First-principles data

| Formula | Symmetry | System | experimental value | Functional | Remark | Result |
|---|---|---|---|---|---|---|
| manganese cobalt silicide MnCoSi | Pnma | - | - | r²SCAN+rVV10 | doubtful: it includes the strain energy of another functional's geometry | formation energy from the elements -0.43 eV per atom |
| RuSeTe | Pmn2_1 | - | - | PBE | - | calculated minimum direct band gap 0.846 eV |
| ordered NbAs1.5P0.5 | Cm | (010) surface, d_slab = 8.3 Å | - | optB86b-vdW | doubtful: it includes the strain energy of another functional's geometry | surface energy per unit area 1.90 J/m² |
| In6Se3Te2S | Cm | sheet, 1 layer | - | PBE+D3(BJ) | doubtful | CBM depth below vacuum 4.12 eV |
| NiCuAlIn | I4/mmm | - | - | r2SCAN | - | mean density of states in a window of roughly ±0.4 eV centred on E_F 0.239 states/eV per atom |
| AlB2N3 | Imm2 | - | - | PBE | - | lattice parameter a 2.734 angstrom; unit-cell parameter b 8.216 angstrom; length of lattice vector c 3.938 angstrom; theoretical density 3.402 g/cc; mean nearest-neighbour (NN) spacing 1.622 angstrom; shortest interatomic distance d_min 1.575 angstrom |
| SrMgSeTe | R3m | (11-20) surface, d_slab = 8.7 Å | - | HSE06 | - | calculated minimum direct band gap 2.593 eV |
| titanium chromium nitride TiCrN2 | P4/mmm | (110) surface, d_slab = 6.2 Å | - | PBE | doubtful: it includes the strain energy of another functional's geometry | surface energy per unit area 1.08 J/m² |
| zirconium nitride ZrN | Immm | zirconium-site hafnium (Hf(Zr)), 12.5% Hf doping, +3% biaxial strain in the (110) plane | - | r2SCAN | - | mean density of states in a window of roughly ±0.4 eV centred on E_F 0.314 states/eV per atom |
| intermetallic AgAl5 | C2/m | - | - | PBEsol | - | mean density of states in a window of roughly ±0.4 eV centred on E_F 0.356 states/eV per atom |
| intermetallic Mn4Cu | R-3m | - | - | PBE | - | calculated band gap E_g 0.00 eV |
| MgGeAs2 | I-42d | - | - | r2SCAN | - | theoretical density 4.158 g/cc; mean nearest-neighbour (NN) spacing 2.482 angstrom; lattice parameter a 5.957 angstrom; length of lattice vector c 11.11 angstrom; average distance d_avg from Mg to the 4 nearest atoms 2.612 angstrom |
| thortveitite-type Cd2As2O7 | C2/m | (110) surface, d_slab = 16.4 Å | - | PBEsol+D3(BJ) | doubtful: it includes the strain energy of another functional's geometry | surface energy per unit area 0.83 J/m² |
| ordered InAs0.5Sb0.5 | P3m1 | neutral interstitial indium (In(i)), cell size N_atoms = 36 | - | PBE | - | maximum displacement of a host atom from its unrelaxed position 0.210 angstrom |
| intermetallic NaAg2 | Fd-3m | sodium-site titanium (Ti(Na)), site fraction 1/8 | - | PBE | - | lattice parameter a 7.970 angstrom; average nearest-neighbor distance at the 16-coordinate dopant site 3.286 angstrom; ΔV_atom/V_atom -1.809 % |
| copper chloride CuCl | P4_2/ncm | - | CuCl (P63mc): volume = 21.25 Å³/atom (diffraction) | PET-OMat-S+D3(BJ) (machine-learned potential) | - | average volume per atom 20.2 Å^3/atom |